Relaxed structures from a DFT study of Nb on Al's site in MgAl2O4 (Fd-3m)

They can include metastable forms and reference structures, such as a clean host or a free molecule. Learned potentials proposed many of the starting structures, and made any amorphous part.

A periodic cell (Al23Mg12NbO48, charge +1, net moment 1 μB), relaxed in DD-RSH-CAM with forces of up to 0.21 eV/Å left:
84
Lattice="-8.0847 -4.0424 4.0424 -4.0424 4.0424 8.0847 -4.0424 8.0847 -4.0424" pbc="T T T"
Al -4.017 6.136 -1.958
O -5.925 6.174 -1.915
O -9.965 3.954 -0.117
O -4.158 6.194 -0.085
O -5.958 7.962 -0.113
Al -2.022 2.021 0.006
Al -8.059 4.042 -0.024
Al -6.061 6.064 0
O -3.922 1.905 0.118
O -6.165 4.165 0.113
O -7.965 5.933 0.085
Mg -7.061 1.011 1.013
Mg -11.137 5.04 0.988
Mg -7.058 9.119 0.973
O -3.924 0.109 1.906
O -10.196 1.924 1.926
O -2.138 1.907 1.909
O -7.967 4.132 1.88
O -6.198 5.953 1.914
Al -2.025 0.006 2.021
Al -4.04 2.021 2.021
Al -6.056 4.036 2.021
Al -8.106 5.992 1.958
O -8.234 7.929 2.023
O -8.182 -0.105 2.147
Al -10.04 0.03 2.094
O -5.943 2.136 2.133
O -4.157 3.933 2.136
O -10.012 6.16 2.116
O -12.241 3.953 2.162
Mg -5.052 -1.012 3.02
Mg -5.015 7.049 3.013
Mg -9.07 3.045 3.053
O -8.206 -1.91 3.918
O -9.975 -0.105 3.95
O -4.158 2.138 3.924
O -5.945 3.923 3.929
O -8.239 6.045 3.879
O -10.077 7.939 3.895
Al -8.083 0 4.042
Al -6.059 2.021 4.036
Al -4.038 4.043 4.039
Al -10.162 5.987 4.018
Nb -8.083 8.084 4.042
O -6.19 0.105 4.135
Al -12.148 4.043 4.066
O -7.959 1.91 4.166
O -10.243 4.131 4.159
O -12.035 5.937 4.16
O -6.089 8.23 4.19
O -7.926 10.124 4.205
Mg -11.113 1.012 5.065
Mg -7.054 5.014 5.071
Mg -11.151 9.121 5.072
O -7.983 0.105 5.937
O -3.928 4.163 5.946
O -10.208 5.955 5.926
Al -6.125 -0.03 5.99
O -6.165 1.88 5.959
O -12.012 4.167 5.961
Al -8.087 2.021 6.067
Al -10.102 4.036 6.07
Al -12.125 6.064 6.063
O -7.932 8.241 6.06
O -9.991 2.136 6.183
O -8.195 3.922 6.181
O -14.042 6.172 6.201
O -5.958 6.205 6.168
O -12.239 7.96 6.165
Mg -9.104 -1.011 7.072
Mg -5.068 3.071 7.055
Mg -9.108 7.051 7.111
O -8.199 2.136 7.967
O -9.989 3.933 7.969
O -12.215 6.19 7.967
Al -10.104 2.021 8.085
Al -8.085 4.042 8.088
Al -14.088 6.14 8.109
O -10.219 0.11 8.2
O -12.008 1.907 8.202
O -6.177 4.162 8.197
O -10.217 1.907 9.986
Al -10.105 0.006 10.099
Al -12.121 2.022 10.103

A periodic cell (Al23Mg12NbO48, net moment 2 μB), relaxed in DD-RSH-CAM:
84
Lattice="-8.0847 -4.0424 4.0424 -4.0424 4.0424 8.0847 -4.0424 8.0847 -4.0424" pbc="T T T"
Al -4.001 6.136 -1.965
O -5.933 6.181 -1.916
O -9.944 3.964 -0.128
O -4.167 6.206 -0.075
O -5.971 7.963 -0.108
Al -2.022 2.022 -0.001
Al -8.05 4.042 -0.033
Al -6.062 6.064 0
O -3.924 1.905 0.116
O -6.152 4.164 0.108
O -7.956 5.921 0.074
Mg -7.073 1.016 1.011
Mg -11.15 5.009 0.975
Mg -7.073 9.106 0.993
O -3.929 0.111 1.907
O -2.14 1.907 1.909
O -7.955 4.121 1.861
O -6.19 5.946 1.916
Al -2.025 0.002 2.025
O -10.164 1.946 1.961
Al -4.04 2.021 2.021
Al -6.056 4.041 2.017
Al -8.122 5.991 1.964
O -8.244 7.883 1.976
Al -10.05 0.046 2.075
O -5.94 2.135 2.133
O -4.152 3.931 2.135
O -10.044 6.139 2.081
O -8.174 -0.11 2.156
O -12.253 3.964 2.181
Mg -5.051 -1.016 3.032
Mg -5.033 7.064 3.032
Mg -9.058 3.076 3.067
O -8.287 5.96 3.837
O -8.209 -1.92 3.916
O -4.156 2.137 3.926
O -5.944 3.924 3.93
O -10.149 7.883 3.881
O -9.968 -0.11 3.951
Al -8.083 0 4.042
Al -6.058 2.02 4.043
Al -4.039 4.042 4.041
Al -10.161 5.991 4.003
Nb -8.082 8.086 4.043
O -6.197 0.11 4.134
Al -12.158 4.043 4.075
O -7.956 1.92 4.169
O -10.263 4.121 4.17
O -12.051 5.921 4.169
O -6.016 8.286 4.203
O -7.878 10.209 4.247
Mg -7.076 5.04 5.049
Mg -11.114 1.016 5.052
Mg -11.132 9.106 5.052
O -7.991 0.11 5.928
O -3.928 4.161 5.946
O -10.209 5.946 5.935
Al -6.116 -0.046 6.009
O -6.164 1.881 5.961
O -12.017 4.164 5.973
Al -8.082 2.02 6.066
Al -10.108 4.041 6.069
Al -12.125 6.063 6.063
O -7.922 8.286 6.108
O -9.991 2.135 6.184
O -8.195 3.924 6.181
O -14.041 6.181 6.192
O -5.959 6.204 6.165
O -12.233 7.963 6.153
Mg -9.093 -1.015 7.073
Mg -5.047 3.044 7.077
Mg -9.093 7.064 7.092
O -8.199 2.137 7.968
O -9.99 3.931 7.973
O -12.2 6.206 7.958
Al -10.104 2.021 8.084
Al -8.084 4.042 8.086
Al -14.09 6.136 8.124
O -10.218 0.111 8.196
O -12.009 1.905 8.201
O -6.179 4.161 8.196
O -10.216 1.907 9.985
Al -10.1 0.002 10.1
Al -12.126 2.022 10.103

A periodic cell (Al23Mg12NbO48, charge -1, net moment 3 μB), relaxed in DD-RSH-CAM:
84
Lattice="-8.0847 -4.0424 4.0424 -4.0424 4.0424 8.0847 -4.0424 8.0847 -4.0424" pbc="T T T"
Al -3.979 6.124 -1.959
Al -6.061 8.079 -2.01
O -5.929 6.178 -1.911
O -9.923 3.963 -0.142
O -4.168 6.219 -0.058
O -5.979 7.963 -0.103
Al -2.011 2.019 -0.003
Al -8.032 4.041 -0.045
Al -6.055 6.062 -0.001
O -3.917 1.902 0.113
O -6.13 4.161 0.099
O -7.944 5.906 0.055
Mg -7.08 1.016 1.011
Mg -11.153 4.967 0.965
Mg -7.09 9.083 1.026
O -7.935 4.119 1.845
O -3.927 0.111 1.907
O -2.135 1.904 1.909
O -6.181 5.947 1.909
O -8.305 7.85 1.887
O -10.135 1.993 1.982
Al -4.034 2.02 2.02
Al -6.049 4.046 2.007
Al -8.131 6 1.956
Al -10.041 0.066 2.076
O -5.932 2.137 2.131
O -4.141 3.929 2.132
O -10.059 6.092 2.059
O -8.151 -0.118 2.176
O -12.26 3.963 2.194
Mg -5.046 -1.017 3.043
Mg -9.041 3.117 3.077
Mg -5.061 7.083 3.056
O -8.305 5.916 3.813
O -10.23 7.851 3.813
O -8.2 -1.939 3.918
O -4.15 2.137 3.928
O -5.937 3.93 3.925
O -9.942 -0.118 3.966
Al -8.076 -0.001 4.042
Al -6.056 2.021 4.044
Al -4.034 4.041 4.04
Al -10.162 6 3.987
Nb -8.074 8.083 4.043
O -6.209 0.116 4.117
Al -12.163 4.041 4.085
O -7.952 1.937 4.166
O -10.273 4.119 4.183
O -12.062 5.906 4.174
O -5.919 8.317 4.272
O -7.849 10.247 4.268
Mg -11.107 1.016 5.038
Mg -7.077 5.059 5.04
Mg -11.091 9.084 5.027
O -8 0.116 5.908
O -3.918 4.153 5.944
O -10.209 5.946 5.936
Al -6.11 -0.067 6.007
O -6.166 1.893 5.951
O -12.018 4.161 5.987
Al -8.074 2.021 6.061
Al -10.11 4.046 6.069
Al -12.119 6.062 6.062
O -12.22 7.964 6.138
Al -14.128 8.079 6.056
O -9.987 2.136 6.185
O -8.192 3.93 6.181
O -14.029 6.178 6.189
O -5.943 6.189 6.175
O -7.846 8.316 6.197
Mg -9.074 -1.017 7.071
Mg -5.032 3.024 7.085
Mg -9.062 7.083 7.056
O -12.175 6.22 7.95
O -8.19 2.137 7.968
O -9.985 3.93 7.977
Al -10.097 2.021 8.083
Al -8.077 4.041 8.084
Al -14.076 6.124 8.139
O -10.21 0.111 8.191
O -12.005 1.902 8.2
O -6.174 4.153 8.2
O -10.209 1.904 9.982
Al -12.121 2.019 10.107

A periodic cell (Al23Mg12NbO48, charge -2, net moment 2 μB), relaxed in DD-RSH-CAM with forces of up to 0.17 eV/Å left:
84
Lattice="-8.0847 -4.0424 4.0424 -4.0424 4.0424 8.0847 -4.0424 8.0847 -4.0424" pbc="T T T"
Al -3.961 6.145 -1.954
Al -6.079 8.073 -2.008
O -5.945 6.182 -1.92
O -3.76 4.357 -1.817
O -9.93 3.962 -0.157
Al -8.021 4.025 -0.08
O -6.016 7.96 -0.108
Al -1.99 2.021 0.013
O -6.116 4.141 0.048
O -7.957 5.892 0.021
Al -6.062 6.043 -0.021
O -4.193 6.232 -0.049
O -3.913 1.912 0.115
Mg -7.094 1.031 1.006
Mg -11.163 4.945 0.96
Mg -7.116 9.072 1.045
O -7.928 4.087 1.78
O -3.942 0.122 1.905
O -2.141 1.906 1.918
O -6.189 5.92 1.866
Al -8.164 5.971 1.91
O -8.304 7.816 1.911
Al -4.041 2.03 2.017
O -10.112 2.054 2.003
Al -6.053 4.046 1.984
O -10.12 6.115 2.007
Al -10.027 0.076 2.099
O -5.935 2.144 2.131
O -4.143 3.935 2.132
O -8.127 -0.104 2.203
O -12.281 3.966 2.196
Mg -5.06 -1.005 3.042
Mg -9.018 3.186 3.103
Mg -5.148 7.066 3.098
O -8.428 5.753 3.683
O -10.215 7.82 3.821
O -4.157 2.15 3.935
O -5.953 3.958 3.926
O -8.169 -1.926 3.955
O -9.919 -0.105 3.998
Al -4.055 4.059 4.047
Al -10.207 5.971 3.965
Al -8.061 0.012 4.062
O -6.199 0.143 4.128
Al -6.062 2.053 4.055
Al -12.204 4.03 4.102
Nb -8.023 7.935 4.119
O -7.947 1.961 4.178
O -10.34 4.088 4.194
O -12.101 5.895 4.167
O -7.849 10.2 4.281
Mg -11.12 1.028 5.025
Mg -7.121 5.242 5.024
Mg -11.081 9.072 5.014
O -7.996 0.142 5.926
O -10.267 5.913 5.938
Al -6.102 -0.067 6.023
O -6.161 1.905 5.964
O -12.075 4.141 6.004
O -3.908 4.147 5.955
Al -14.134 8.071 6.047
Al -8.071 2.05 6.064
Al -10.141 4.044 6.072
Al -12.146 6.042 6.061
O -12.234 7.957 6.111
O -9.996 2.141 6.189
O -8.203 3.95 6.176
O -14.046 6.178 6.18
O -5.864 6.165 6.255
Mg -9.013 7.066 6.953
Mg -9.083 -1.005 7.064
Mg -5.023 3.013 7.102
O -12.179 6.224 7.931
O -8.19 2.148 7.97
O -9.994 3.932 7.983
Al -10.107 2.028 8.084
Al -8.08 4.059 8.071
O -10.22 0.121 8.184
O -12.01 1.911 8.212
O -6.17 4.147 8.216
Al -14.082 6.136 8.161
O -13.959 4.333 8.358
O -10.206 1.905 9.984
Al -12.109 2.021 10.135
